Simulation summary

formula, symmetry, system, experiment, functional, remark, result
rhombohedral NbTaLi2O6, R3, +2% biaxial strain parallel to (0001), -, CHGNet 0.3.0 (machine-learned potential), -, "strain energy 4.433 meV atom⁻¹; average in-plane normal stress (+ tensile, − compressive) 3.036 GPa"
trigonal barium magnesium niobate, P-3m1, 2.5 GPa, -, WC, -, calculated band gap 2.85 eV
monoclinic Al5GaP6, Cm, +3% biaxial strain parallel to (100), -, GLLB-SC, -, harmonic average of the effective mass of holes over crystal directions 0.375 mₑ
trigonal CuLiHBr, P3m1, -, -, DFT (PBEsol), -, volume 14.4 Å3/atom
monoclinic NiMg3As2O9, C2/m, -, -, PBE+U, -, largest on-site spin moment 1.820 Bohr magnetons
LiBGeO4, I-4, "+2.4% biaxial strain in the (001) plane, other dimensions held", -, HSE06@PBE, -, calculated Eg (direct) 6.737 eV
14H-silicon carbide, P3m1, -, "SiC (cubic, beta, F-43m): formation enthalpy = -65.3 kJ/mol (298.15 K)", DFT (PBE), doubtful: it includes the strain energy of another functional's geometry, enthalpy of formation -0.27 eV/atom
orthorhombic AlIn2AsSb2, F222, -3% biaxial strain parallel to (001), -, TPSS, -, volume 23.8 Å3/atom
hexagonal WHfN2, P-6m2, under uniaxial strain of +1.5% in the [1-100] direction, -, r2SCAN meta-GGA, -, cell parameter a 3.182 Å; c-axis lattice parameter 10.20 Å; density 14.64 g/cm^3; avg. NN distance rNN 2.196 Å; minimum first-shell distance around W 2.167 Å; d_max from W to its first coordination shell 2.268 Å
triclinic Ga4Sb3Bi, P1, "Cm site ordering, fraction of unlike pairs = 42%", -, DFT (PBEsol), -, total-energy difference E − E(ordered Pm) 0.599 meV atom⁻¹
monoclinic Mn3CrP4O16, Pm, -, -, r2SCAN meta-GGA, -, magnetic moment per atom 0.62 Bohr magnetons per atom
cristobalite-type BAsO4, I-4, "+1.5% biaxial strain in the (110) plane, other dimensions held", -, PET-OMat-S (machine-learned potential), -, "strain energy 2.320 meV atom⁻¹; average in-plane normal stress (+ tensile, − compressive) 2.034 GPa"
cubic In3Lu, Pm-3m, -, -, DFT (PBE), -, density of states within about 0.2 eV of the Fermi energy 0.423 states/eV per atom; arithmetic mean of the Voigt and Reuss shear moduli 23.81 GPa; VRH-averaged elastic modulus E 62.59 GPa; c11 85.69 GPa; c12 41.50 GPa; c44 25.02 GPa
antiferroelectric orthorhombic lead hafnate, -, under uniaxial strain of -0.5% in the [010] direction, "PbHfO3 (Pbam): a = 5.84, b = 11.7, c = 8.19 Å (single crystal, 295 K, single-crystal X-ray diffraction, on the paper's own axes)", DFT (PBE), -, cell parameter a 5.909 Å; b lattice parameter 11.72 Å; c-axis lattice parameter 8.250 Å; density 10.09 g/cm^3; avg. NN distance rNN 2.164 Å; minimum first-shell distance around Hf 2.045 Å
monoclinic Ni2Si2O7, C2/m, -, -, PBE+U, -, volume 10.7 Å3/atom
monoclinic W3TeO12, Cm, 5 GPa, -, MS2, -, volume 13.5 Å3/atom
trigonal Au3RbSe2, P-3m1, -, -, r2SCAN meta-GGA, -, bulk modulus K 15 GPa
CoCuAl, F-43m, +0.5% biaxial strain in the (111) plane, -, DFT (PBE), -, "density of states within about 0.2 eV of the Fermi energy 1.028 states/eV per atom; mean carrier speed at the Fermi energy 2.576 10⁵ m/s; near-EF spin polarization -41.28 %; largest on-site spin moment 0.686 Bohr magnetons; strain energy 0.031 meV atom⁻¹; average in-plane normal stress (+ tensile, − compressive) 0.107 GPa"
rhombohedral B4AlNP4, R3m, -, -, r2SCAN meta-GGA, -, volume 11.6 Å3/atom
RbLaS2, R-3m, +1.2% biaxial strain in the (10-10) plane, -, PET-OMAD-S (machine-learned potential), -, "strain energy 1.527 meV atom⁻¹; average in-plane normal stress (+ tensile, − compressive) 0.679 GPa"
monoclinic Bi3Li2NaS6, C2/m, +1.5% biaxial strain parallel to (010), -, HSE06 hybrid DFT, -, calculated Eg (direct) 2.142 eV
rock-salt germanium selenide, Fm-3m, -, -, PBE+SOC, -, arithmetic mean of the Voigt and Reuss shear moduli 43.50 GPa; VRH-averaged elastic modulus E 104.6 GPa; c11 158.8 GPa; c12 8.60 GPa; c44 29.67 GPa; ν (Hill average) 0.203
Bi3SbTe6, R3m, -1.5% biaxial strain in the (0001) plane, -, GFN1-xTB (tight binding), -, volume 29.8 Å3/atom
tetragonal NbHfSr2O6, P4/mmm, 9 GPa, -, r2SCAN meta-GGA, -, volumetric strain -4.422 %